Simulation summary

At the DFT-PBEsol level, wurtzite ZnTe (P63mc, #186) ((0001) plane strained biaxially by +3%) (remark: without LO-TO splitting) shows a highest optical phonon frequency at Γ of 176 cm⁻¹. In experiments on unstrained ZnTe (zinc blende, F-43m), the highest zone-centre phonon is 177 cm⁻¹ (single crystal, 300 K, off-resonance Raman).
At the DFT-PBEsol level, Mg2Zn2S3Se (P3m1, #156) ((0001) plane strained biaxially by +0.8%) (remark: without LO-TO splitting) shows a highest optical phonon frequency at Γ of 372 cm⁻¹.
According to SevenNet-0 (machine-learned potential), Pt6Ge2Si (P-62m, #189) has a min. optical phonon freq. at Γ (imag. as negative) of -57.94 cm⁻¹.
At the DFT-PBEsol level, Cd2Sb2O7 (Fd-3m) (+1% uniaxial strain along [001]) shows a mass density of 6.973 g/cm³, an average nearest-neighbour interatomic distance of 2.053 angstrom, a smallest first-neighbour distance of cadmium of 2.239 angstrom, a maximum first-shell bond length around cadmium of 2.239 angstrom and a mean lateral strain ε_lat of -0.293 %.
At the DFT-PBE level, Co2Pd3Sb2 (Ibam, #72) shows a highest spin moment of any atom of 0.000 Bohr magnetons.
At the revPBE level, PdNi3 (C2/m, #12) (uniaxial strain ∥ [001]: +2.4%, transverse dimensions constant) shows a magnetic moment per atom of 0.61 μ_B/atom. Experiment gives unstrained Ni0.75Pd0.25 (alloy, Fm-3m) a saturation moment per atom of 0.59 μB.
At the PET-OMat-S (machine-learned potential) level, MnP-type NiSi (Pnma) (+1% biaxial strain in the (001) plane) shows a min. optical phonon freq. at Γ (imag. as negative) of 155.3 cm⁻¹.
At the DFT-r2SCAN level, KNaFeF4 (Amm2, #38) (at the lattice parameters of KNaMnF4) shows a highest spin moment of any atom of 3.376 Bohr magnetons.
At the optB88-vdW level, SrScGa8 (C2/m, #12) (remark: doubtful) shows an electronic density of states near the Fermi level (within about 0.2 eV) of 0.403 states/eV per atom.
At the DFT-PBE level, AgCuO (Cmme) (+1% uniaxial strain along [001]) shows a strain energy of 0.107 meV atom⁻¹ and a uniaxial stress (tension positive) of 0.095 GPa.
According to DFT-r2SCAN, a sheet of ReSSe (on the lattice of WSSe) (remark: doubtful) has an electron work function of 4.32 eV.
At the PBEsol+D3(BJ)-ATM level, Mg2TlAl (F-43m, #216) (remark: doubtful) shows an avg. Fermi velocity vF of 8.982 10⁵ m/s.
At the DFT-r2SCAN level, SrPbHf2O6 (P4/mmm, #123) (remark: doubtful) shows an average electron effective mass of 0.81 m0.
According to SevenNet-0 (machine-learned potential), InGaAlP3 (Cm) (-1.5% uniaxial strain along [010]) has a volume of 22.4 Å³ per atom.
According to PBE+D3(BJ), Sb4SSe2Te3 (Cm, #8) ((001) plane strained biaxially by +1%) has a volume of 28.7 Å³ per atom.
According to DFT-r2SCAN, MnFe2V2O8 (Cmce) has a highest spin moment of any atom of 4.450 Bohr magnetons.